First-principles data

According to DFT (LDA), LiAg<sub>3</sub>H<sub>4</sub>F<sub>8</sub> (R-3m) (at 3 GPa) has an electron band mass of 0.58 m₀.

According to DFT (PBEsol), β1-K₂ThF₆ has a wavenumber of the lowest-lying optical phonon at the Brillouin zone centre (negative if imaginary) of 58.55 cm⁻¹, a ⟨ε<sub>∞</sub>⟩ of 2.372, a mean long-wavelength refractive index of 1.540 and a n<sub>e</sub> − n<sub>o</sub> of 0.043. Experimentally, K2ThF6 (phase not stated) has a refractive index of 1.488 (at 589 nm, middle principal value).

At the DFT (PBE) level, the aluminum sulfide Al<sub>2</sub>S<sub>3</sub> (R-3c) shows a total (electronic + ionic) dielectric constant of 15.8.

At the WC level, alpha-quartz SiO<sub>2</sub> (P3<sub>2</sub>21) (+3% uniaxial strain along [1-100]) (remark: without LO-TO splitting) shows a highest optical phonon frequency at Γ of 1098 cm⁻¹. As measured, unstrained SiO2 (P3221) has a highest zone-centre phonon of 1157 cm⁻¹ (1.5 K, infrared reflectivity fit).

At the PET-OMat-S (machine-learned potential) level, GeSiO<sub>4</sub> (I-4) (-1% uniaxial strain along [001]) shows an E(ε) − E(0) of 0.296 meV per atom and a uniaxial stress (tension positive) of -0.563 GPa.

According to DFT (PBE), simple cubic Sb has a bulk elastic modulus of 54 GPa. Experimentally, Sb (R-3m) has a bulk modulus of 38.3 GPa (298 K).

According to DFT (PBEsol), the indium aluminum arsenide InAl<sub>3</sub>As<sub>4</sub> (Amm2) (-0.5% biaxial strain in the (010) plane) has a cell length a of 4.070 Å, a lattice parameter b of 8.205 Å, a c of 11.49 Å, a D<sub>calc</sub> of 4.289 g cm⁻³, an avg. NN distance r<sub>NN</sub> of 2.472 Å and a minimum first-shell distance around Al of 2.438 Å.

At the DFT (PBE) level, the mercury zinc sulfide HgZnS<sub>2</sub> (P3m1) shows a theoretical minimum direct energy gap of 0.492 eV.